First-principles data

We ran r2SCAN+rVV10 on LaGd(NH₂)₆ in R3̄, #148 and found that its average volume per atom is 9.6 Å3/atom. We ran PBE on CeThP₂ in P4/mmm, #123 and found that its ΔEf is -1.56 eV atom⁻¹. In experiments on TiNiSi (Pnma), the volume is 13.19 Å³/atom (diffraction). We ran PBE on TiNiSi in P6̄2m, #189 (compare: structure) and found that its V_atom (PBE) is 13.22 Å3/atom, its formation energy (DFT-PBE) is -0.812 eV atom⁻¹ and its highest PBE-calculated magnetic moment on any atom is 0.00 μB. We ran HSE06 on K₄CdP₂ in R3̄m, #166 and found that its ΔEf is -0.39 eV atom⁻¹. When Tl3Cu8S8 in I4/mmm is calculated with r2SCAN+rVV10, the ΔEf is -0.30 eV atom⁻¹. We ran r2SCAN on Pd₇Cd₄As₆ in Im3̄m, #229 and found that its calculated band gap Eg is 0.00 eV. When Rb₂MnMoBr₆ in P2/c, #13 is calculated with r2SCAN+U+rVV10, the ΔEf is -1.39 eV atom⁻¹. When Nb₃Co₄Si₄ in Immm, #71 is calculated with PBE, the ΔEf is -0.65 eV atom⁻¹.